When Mg2SiGeO6 (Cm) is calculated with GGA-PBE, the energy of formation is -2.30 eV per atom. We ran r²SCAN on Mn3GaN (Pm-3m) (spins alternating (111) planes) and found that its density of states within about 0.4 eV of the Fermi level is 0.646 states/eV per atom and its largest spin moment on one atom is 2.500 μB. Measurements on Mn3GaN (cubic, Pm-3m) find an ordered moment of 2.34 μB (for Mn, 4.2 K). We ran GGA-PBEsol on ordered In$_{0.25}$Al$_{0.75}$As (P2/m, #10) and found that its density of states within about 0.2 eV of the Fermi level is 0.287 states/eV per atom. When ordered Ba$_{0.5}$Ca$_{0.5}$NbO$_3$ (P4/mmm, #123) is calculated with r2SCAN+D3(BJ)-ATM, the volume is 13.2 Å³ per atom. When MgAg$_2$SiS$_4$ (I-4, #82) (biaxially strained by +3% in the (001) plane) is calculated with HSE06@PBE, the calculated band gap is 2.85 eV. We ran GGA-PBE on 4H-Ge (P63/mmc) (-1% biaxial strain in the (0001) plane) and found that its volume is 23.6 Å³ per atom. Experimentally, unstrained Ge (Fd-3m) has a volume of 22.63 Å³/atom (diffraction). We ran GGA-PBE on Fe$_{14}$CoNi (Cmmm, #65) and found that its energy of formation is -0.01 eV per atom. When nickel monosilicide (NiSi) (Pmmn, #59) (biaxially strained by -2.4% in the (100) plane) is calculated with GGA-PBEsol, the lattice constant a is 3.102 Å, the lattice constant b is 3.179 Å, the lattice constant c is 4.570 Å, the density is 6.395 g/cm³, the mean distance to the nearest neighbour is 2.278 Å and the shortest distance from Si to its first shell of neighbours is 2.278 Å. Experimentally, NiSi (Pmmn) has a = 3.021 Å (synchrotron powder XRD, on the paper's own axes). Experimentally, unstrained NiSi (B31 (MnP type), Pnma) has a density of 5.86 g/cm³. When BeCd$_3$S$_2$Se$_2$ (P3m1, #156) is calculated with HSE06@PBE, the calculated band gap is 1.81 eV. We ran PBE+D3(BJ) on BiSbTe$_4$ (P-6m2, #187) and found that its density is 7.502 g/cm³, its mean distance to the nearest neighbour is 3.114 Å, its lattice constant a is 4.058 Å, its lattice constant c is 13.05 Å and its mean distance from the Sb site to its 6 nearest neighbours is 3.084 Å. When K$_5$NaSe$_3$ (P-62m, #189) is calculated with GGA-PBEsol (remark: doubtful: it includes the strain energy of another functional's geometry), the energy of formation is -0.91 eV per atom. When Cr4CN3 (Pm-3m) (at 7.5 GPa) is calculated with PET-OMat-S (machine-learned potential), the volume is 8.5 Å³ per atom. When MoRe$_3$S$_4$Te$_4$ (R3m, #160) is calculated with r²SCAN, the calculated band gap is 0.00 eV. When a nanosheet of magnesium oxide (MgO) is calculated with GGA-PBEsol, the mean distance to the nearest neighbour is 1.986 Å, the height between the outermost atoms is 0.000 Å, the lattice constant a is 2.808 Å and the mean distance from the Mg site to its 4 nearest neighbours is 1.986 Å. We ran BLYP on InAuS (Cmme) (remark: doubtful: it includes the strain energy of another functional's geometry) and found that its energy of formation is -0.23 eV per atom. When ordered Ge$_{0.25}$Si$_{0.75}$ (R3m, #160) (P = 3 GPa) is calculated with PET-OMAD-S (machine-learned potential), the lowest optical phonon at the zone centre (negative if imaginary) is 77.77 cm⁻¹.